{"compound": "ZnAl2O4 spinel", "system": "+1.2% biaxial strain in the (001) plane", "method": "HSE06@PBE", "calculated E_g (direct) [eV]": 5.894}
{"compound": "monoclinic ordered Sc0.375In0.25Al0.375N", "space_group": "Cm, monoclinic", "system": "Cm order with 67% unlike pairs", "method": "PET-OMAD-S+D3(BJ) (machine-learned potential)", "lowest q = 0 optical phonon frequency ν_opt (minus sign if imaginary) [1/cm]": 11.93}
{"compound": "orthorhombic CaMgAsI", "space_group": "Pmm2, orthorhombic", "system": "+1% biaxial strain in the (001) plane", "method": "PET-OMat-S+D3(BJ) (machine-learned potential)", "remark": "without LO-TO splitting", "ω_max(Γ) [1/cm]": 336}
{"compound": "KLaHfTiO6", "space_group": "F-43m", "method": "MACE-MPA-0 (machine-learned potential)", "E_f [eV atom⁻¹]": -3.3}
{"compound": "Zr2AlN MAX phase", "system": "+1% biaxial strain in the (0001) plane", "method": "DFT-PBE", "N(E) within ~0.2 eV of E_F [states/eV per atom]": 0.390, "strain-induced change in total energy [meV/atom]": 2.645, "average of the two in-plane principal stresses (tension taken as positive) [GPa]": 2.705}
{"compound": "NbMo3S4Se4", "space_group": "P3m1", "method": "PBE+D2", "N(E) within ~0.4 eV of E_F [states/eV per atom]": 0.213}
{"compound": "cubic NaBiZr2O6", "space_group": "Fm-3m, cubic", "method": "MACE-MPA-0 (machine-learned potential)", "lowest q = 0 optical phonon frequency ν_opt (minus sign if imaginary) [1/cm]": -274.3}
{"compound": "trigonal SnGe2S3", "space_group": "P-3m1, trigonal", "method": "rSCAN", "remark": "doubtful: it includes the strain energy of another functional's geometry", "E_f [eV atom⁻¹]": -0.2}
{"compound": "rhombohedral Ga2AlB3N6", "space_group": "R3, rhombohedral", "system": "at 3 GPa", "method": "DFT (LDA)", "effective mass of electrons [mₑ]": 0.39}
{"compound": "GaAl2N3", "space_group": "C222", "system": "at 2.5 GPa", "method": "DFT (r2SCAN)", "directionally averaged hole effective mass (harmonic mean) [mₑ]": 0.640}
{"compound": "monoclinic ordered CuCl0.25I0.75", "space_group": "Cm, monoclinic", "system": "+1.8% shear strain between [001] and [010]", "method": "DFT-PBEsol", "calculated E_g (direct) [eV]": 0.757}
{"compound": "α-BiFeO3", "system": "at 2.5 GPa", "method": "DFT-PBE", "unit cell dimension a [Å]": 5.590, "c [Å]": 13.81, "density [g/cc]": 8.340, "average distance from each atom to its closest neighbor [Å]": 2.024, "observed": "BiFeO3 (R3c) at ambient pressure: density 8.37 g/cm³; BiFeO3 (rhombohedrally distorted perovskite, R3c) at ambient pressure: a = 5.579, c = 13.869 Å (ceramic, 298 K)"}
{"compound": "trigonal GaAlBN3", "space_group": "P3m1, trigonal", "method": "GLLB-SC", "directionally averaged hole effective mass (harmonic mean) [mₑ]": 0.825}
{"compound": "hexagonal LiZnSb", "space_group": "P63mc", "system": "at 3 GPa", "method": "DFT (r2SCAN)", "unit cell dimension a [Å]": 4.349, "c [Å]": 7.033, "density [g/cc]": 5.594, "average distance from each atom to its closest neighbor [Å]": 2.686, "smallest first-neighbour distance of antimony [Å]": 2.643, "first-shell Sb bond distance (max.) [Å]": 3.209, "observed": "LiZnSb (GaGeLi type, P63mc) at ambient pressure: density 5.222 g/cm³; LiZnSb (P63mc) at ambient pressure: a = 4.428, c = 7.154 Å (powder XRD)"}
{"compound": "rhombohedral ordered Mg0.2Zn0.8O", "space_group": "R3m, rhombohedral", "system": "+1% biaxial strain in the (10-10) plane", "method": "rigid-ion Morse (force field)", "strain-induced change in total energy [meV/atom]": 1.280, "average of the two in-plane principal stresses (tension taken as positive) [GPa]": 1.741}
{"compound": "orthorhombic ordered Zr0.5Ti0.5Ge", "space_group": "Pmma, orthorhombic", "system": "+2% biaxial strain in the (001) plane, other dimensions held", "method": "DFT-PBEsol", "calculated energy gap [eV]": 0.0}